When Rb2TlInBr6 (space group Fm-3m) is calculated with r²SCAN+rVV10, the formation energy is -1.37 eV per atom.
When Te$_{2}$Se (space group R3m) is calculated with HSE06+D3, the formation energy is 0.08 eV per atom.
We ran r²SCAN, for the best-conducting or the mean polarisation on Al$_{4}$CaNa (space group F$\bar{4}$3m) and found that its energy of the lowest plasmon for the best-conducting or the mean polarisation is 13.03 eV.
When delafossite LaCuO2 (space group R-3m) (temperature: 300) is calculated with Boltzmann equation in PBEsol, the mean lattice thermal conductivity in PBEsol at 300 K is 13.2 W/(m K).
When TaIn$_{3}$Se$_{4}$ (space group I$\bar{4}$3m) is calculated with r²SCAN+rVV10, the net magnetic moment is 0.00 μB per atom.
When CuCsBr$_{4}$ (space group I4/mcm) is calculated with r²SCAN+rVV10, the calculated band gap is 0.30 eV.
We ran DFT-r2SCAN on Co$_{2}$ThGe$_{2}$ (space group P4/nmm) and found that its volume is 16.4 Å³ per atom.
When lead hydroxide bromide (space group Pnma) is calculated with DFT-r2SCAN, the highest vibration at Γ, without the longitudinal shift is 3736 cm⁻¹, the frequency of the strongest Raman line is 69 cm⁻¹, the scattering efficiency of the strongest Raman line above 50 cm⁻¹ is 651.5 10⁻⁹ per cm and steradian, the scattering efficiency of all the Raman lines above 50 cm⁻¹, longitudinal ones aside is 2357.3 10⁻⁹ per cm and steradian and the share of the strongest Raman line in the area of all above 50 cm⁻¹, longitudinal ones aside is 28 %.
When rhombohedral BTO (space group R3m) is calculated with DFT (LDA) (remark: without LO-TO splitting), the highest zone-center phonon frequency is 511 cm⁻¹. Experimentally, it has a highest zone-centre phonon of 522 cm⁻¹ (single crystal, Raman scattering).
When HoZn (space group Pm-3m) is calculated with PBEsol, fully quasi-harmonic, the mean linear thermal expansion at 300 K in the full quasi-harmonic approximation by PBEsol is 12.2 10⁻⁶/K.
We ran DFT-r2SCAN on AlLaPbS$_{4}$ (space group P2$_{1}$) and found that its density is 4.83 g/cm³ and its cohesive energy is 4.69 eV/atom.
We ran rev-vdW-DF2 on bismuth fluoride (space group P6$_{3}$cm) and found that its net magnetic moment is 0.00 μB per atom.
We ran DFT-HSE06 on Ca(OH)2 (space group P-3m1) and found that its calculated least direct gap is 6.13 eV.
When SnBaTeS (space group P4/nmm) is calculated with r²SCAN+rVV10, the density is 5.32 g/cm³, the energy above competing phases is 51 meV/atom and the cohesive energy is 4.13 eV/atom.
When Cu$_{2}$La$_{2}$I (space group P$\bar{6}$m2) is calculated with r²SCAN+rVV10, the lowest plasma frequency of any direction is 0.83 eV, the highest plasma frequency of any direction is 3.15 eV, the root-mean-square Fermi velocity is 3.40 10⁵ m/s, the resistivity times mean free path is 25.4 10⁻¹⁶ Ω m², the resistivity times mean free path, along the best axis is 17.7 10⁻¹⁶ Ω m² and the resistivity times mean free path, along the worst axis is 199.7 10⁻¹⁶ Ω m².
When magnesium tungsten oxide (space group P2/c) is calculated with DFT-HSE06, the calculated band gap is 4.39 eV. Experimentally, it has a band gap of 4.06 eV (wolframite, direct, optical absorption).
We ran r²SCAN+D4, averaged at 300 K on Ga$_{3}$AsSe$_{2}$ (space group P3m1) and found that its mean hole mass is 0.30 mₑ.
When MgGeSb$_{2}$I$_{4}$ (space group P3m1) is calculated with a calculation of effective masses (r²SCAN on HSE06+D3's structure, without spin-orbit coupling), the mean hole mass is 1.13 mₑ, the density-of-states mass of the electrons is 0.94 mₑ, the electron mass in the lightest direction is 0.30 mₑ, the electron mass in the heaviest direction is 1.36 mₑ, the electrons' distance to the next band at their edge is 0.29 eV and the density-of-states mass of the holes is 0.99 mₑ.
We ran r²SCAN, for the best-conducting or the mean polarisation on Al$_{6}$Pt$_{3}$Li$_{2}$ (space group Immm) and found that its energy of the lowest plasmon for the best-conducting or the mean polarisation is 2.57 eV.
We ran DFT (LDA) on BFO (space group R3c) and found that its density is 8.97 g/cm³. In the lab, BiFeO3 (R3c) shows a density of 8.33 g/cm³ (rhombohedral R3c, powder, X-ray density, XRD Rietveld).
We ran r²SCAN+rVV10 on Mg$_{9}$Se$_{8}$Br$_{2}$ (space group R$\bar{3}$m) and found that its formation energy is -1.51 eV per atom.
We ran DFT-r2SCAN on Fe$_{8}$Zr$_{3}$Li (space group P$\bar{4}$m2) and found that its density is 6.99 g/cm³, its energy above competing phases is 85 meV/atom, its cohesive energy is 4.73 eV/atom and its states at Fermi level is 0.53 per eV per atom.
When CuCaN (space group P4/mmm) is calculated with DFT-PBEsol, the resistivity at 300 K of a square wire 8 nm wide is 36.8 μΩ cm and the product of density and phonon-limited resistivity at 300 K is 257.2 μΩ cm g/cm³.
We ran DFT-r2SCAN on In$_{4}$BaP$_{4}$ (space group P$\bar{3}$m1) (temperature: 300) and found that its lattice thermal conductivity in its best direction at 300 K by the Boltzmann equation in r2SCAN is 10.97 W/(m K), its lattice thermal conductivity in r2SCAN at 300 K in the worst direction is 7.80 W/(m K), its ratio of the lattice thermal conductivity in r2SCAN at 300 K in the best direction to that in the worst is 1.4, its mean lattice thermal conductivity with one isotope of each element at 300 K by the Boltzmann equation in r2SCAN is 9.96 W/(m K), its mean width of the phonons, as a share of their frequency, in r2SCAN at 300 K is 1.1 % and its share of the heat-carrying phonons' scattering that is by four-phonon collisions at 300 K by the Boltzmann equation in r2SCAN is 10 %.